Computed values

Experimentally, undoped SiC (2H, P63mc) has a band gap of 3.3 eV. When the Au_Si defect in 2H-carborundum (space group P63mc, hexagonal) (6.25% Au-doped) is calculated with DD-PBE0, the calculated largest energy gap near the Fermi level is 1.540 eV, the net spin magnetization integrated over the cell is 2.999 μB and the largest local magnetic moment (spin contribution) is 0.592 μB. We ran r²SCAN+D3(BJ) on the neutral V_C defect (site 2 of 2) in C3 Si5 (space group I-42m, tetragonal) (C-rich limit, 40-atom supercell) and found that its ΔEf is 0.02 eV. When TaOI2 (C2/m) is measured, the volume is 26.61 Å³/atom (293 K, diffraction). When TaOI2 (space group C2/m) is calculated with r²SCAN+D3(BJ), the mean atomic volume is 27.0 Å3/atom. When the neutral H_i defect in Ag2 Cu1 Sn1 Te4 (space group I-42m, tetragonal) (32-atom supercell, elemental reference states) is calculated with LDA (remark: doubtful: it includes the strain energy of another functional's geometry), the ΔEf is 0.16 eV. When HfNb2P (space group Cmcm) is calculated with vdW-DF2, the density of electronic states g(E) within roughly 0.4 eV on either side of the Fermi level is 0.543 states/eV per atom. We ran r2SCAN on the (110) La2 Pd1 Ru1 surface (space group Fm-3m, cubic) (d_slab = 12.6 Å) and found that its E_surf is 0.87 J/m^2. When the Ge_Sb defect in Ba2 Bi1 Hg1 Sb1 (space group Cmc21, orthorhombic) (on 1 of 6 sublattice sites) is calculated with r2SCAN, the unit-cell edge length a is 4.956 Å, the cell parameter along the b axis is 18.76 Å, the c-axis length is 8.377 Å, the ⟨d⟩ from the doped site to its 2 NNs is 2.766 Å and the ΔV_atom/V_atom is -0.601 %. When the (100) Mo1 Ni1 Ru2 surface (space group Imm2, orthorhombic) (d_slab = 4.1 Å) is calculated with HSE06, the WF is 4.21 eV. We ran HSE06 on the neutral V_S defect (next to 1 Cr and 2 In) in a sheet of Cr1 In1 S3 (20 atoms per supercell) (remark: doubtful) and found that its CBM depth below vacuum is 5.16 eV. When the (100) ordered In0.8Al0.2P0.4Sb0.6 surface (space group C2, monoclinic) (d_slab = 14.6 Å) is calculated with PBEsol+D3, the CBM depth below vacuum is 3.32 eV. We ran HSEsol on Sc7AlN8 (space group P2/m) and found that its calculated largest energy gap near the Fermi level is 1.014 eV and its calculated energy gap between occupied and unoccupied states is 1.014 eV. We ran PBEsol on the Co_Ni defect in Mo1 Ni2 (space group P6/mmm, hexagonal) (on 1 of 24 sublattice sites) and found that its unit-cell edge length a is 4.048 Å, its c-axis length is 2.506 Å, its ⟨d⟩ from the doped site to its 11 NNs is 2.532 Å and its ΔV_atom/V_atom is -0.007 %.